We ran PET-OMat-S (machine-learned potential) on Cd6S3SeTe2 (No. 156) and found that its elastic constant C44 is 7.33 GPa.
We ran DFT (PBE) on Ga5NP2As2 (No. 160) and found that its lattice constant a is 3.849 Å, its lattice constant c is 47.09 Å, its density is 4.736 g/cm³ and its mean distance to the nearest neighbour is 2.287 Å.
When PbCa3O4 (No. 12) is calculated with MACE-MPA-0 (machine-learned potential), the lowest optical phonon at the zone centre (negative if imaginary) is 59.43 cm⁻¹.
When Ba2BiTaO6 (No. 38) is calculated with DFT (PBE), the energy of formation is -2.44 eV/atom.
We ran DFT (PBE) on a sheet of ScSbTe3 and found that its electron affinity is 4.79 eV.
When MgPb (Pmma) is calculated with r2SCAN meta-GGA, the volume is 25.6 Å³/atom.
When Be2TaVB2 (P-6m2) is calculated with DFT (PBEsol), the volume is 9.1 Å³/atom.
When Cu2CdMnCl6 (No. 146) is calculated with DFT (PBEsol) (remark: doubtful), the lattice constant c is 18.43 Å.
We ran DFT (PBE) on CdMnS2 (No. 8) and found that its net moment is 1.25 μB/atom.
When GaBP2 (P3m1) (+1% biaxial strain in the (0001) plane, other dimensions held) is calculated with DFT (PBEsol), the theoretical smallest direct gap is 0.908 eV.
When Zn3SnTe4 (P4/mmm) is calculated with PET-OMAD-S (machine-learned potential) (remark: without LO-TO splitting), the top optical phonon is 143 cm-1.
When Pb2HfRuO6 (No. 87) is calculated with DFT-LDA, the net moment is 0.20 μB/atom.
We ran r²SCAN+rVV10 on In2GeSiO7 (No. 8) and found that its theoretical smallest direct gap is 3.144 eV.
When RuVO4 (No. 14) (+1% isotropic strain within the (001) plane) is calculated with DFT (PBEsol), the lattice constant a is 4.833 Å, the lattice constant b is 4.816 Å, the lattice constant c is 4.735 Å, the density is 6.510 g/cm³, the mean distance to the nearest neighbour is 1.935 Å and the shortest distance from Ru to its first shell of neighbours is 1.980 Å.
When simple cubic elemental silicon (initial structure: R-3m) is calculated with SCC-DFTB (tight binding), the density of states within about 0.4 eV of the Fermi level is 0.488 states/eV per atom.
When La2ScTiO6 (No. 87) is calculated with HSE06+D3(BJ)-ATM, the largest spin moment on one atom is 0.552 μB.
We ran DFT-LDA on Ga2PSb (P-4m2) and found that its lowest optical phonon at the zone centre (negative if imaginary) is 62.77 cm⁻¹.
We ran DFT (PBEsol) on SnSi3 (P3m1) (at 3 GPa) and found that its change in volume is -3.645 %.
When CdZnO2 (R3m) (+1.5% biaxial strain in the (10-10) plane) is calculated with DFT (PBE) (remark: without LO-TO splitting), the top optical phonon is 500 cm-1.
We ran PET-OMat-S (machine-learned potential) on Nb2MoWFe8 (No. 156) and found that its energy of formation is -0.06 eV/atom.
When W2TaN3 (No. 187) is calculated with SevenNet-0 (machine-learned potential), the bulk modulus is 369 GPa.
When Cd2Zn3Se4Te (No. 44) is calculated with r²SCAN+D4 (remark: doubtful), the hole mass (harmonic mean over directions) is 0.296 m_e.
When Ba7CaZr8O24 (No. 221) is calculated with SevenNet-l3i5+D3(BJ) (machine-learned potential), the energy of formation is -3.30 eV/atom.
We ran DFT (PBE) on NiMoAl10 (No. 149) (-1% isotropic strain within the (0001) plane) and found that its volume is 15.2 Å³/atom.
When HfTiO4 (Pmmm) (+4.5% shear strain between [100] and [001]) is calculated with DFT (PBEsol) (remark: doubtful), the mean electron mass is 0.95 m_e.
We ran DFT (PBEsol) on Pd3Hg (I4/mmm) and found that its theoretical band gap is 0.00 eV.
We ran DFT (PBEsol) on TiAlCu2 (P4mm) and found that its resistivity times mean free path, ρλ (in the basal plane) is 10.89 10⁻¹⁶ Ω m² and its resistivity times mean free path, ρλ (along c) is 8.836 10⁻¹⁶ Ω m².
When LiVNBr (No. 187) is calculated with PBE+D3(BJ), the net moment is 0.10 μB/atom.
Experimentally, LiH2OCl (Cmcm) has a volume of 11.26 Å³/atom (173 K, diffraction). When LiH2OCl (No. 63) is calculated with PET-OMat-S (machine-learned potential), the volume is 11.3 Å³/atom.
We ran DFT (PBE) on VN (Fm-3m) (on the lattice of NbN) and found that its mean distance to the nearest neighbour is 2.212 Å and its mean distance from the V site to its 6 nearest neighbours is 2.212 Å.
We ran DFT (PBE) on Ga2AlP3 (No. 8) and found that its mean distance from the P site to its 4 nearest neighbours is 2.384 Å.
When Zr3Mn3Bi2 (R32) is calculated with DFT (PBE), the volume is 19.9 Å³/atom.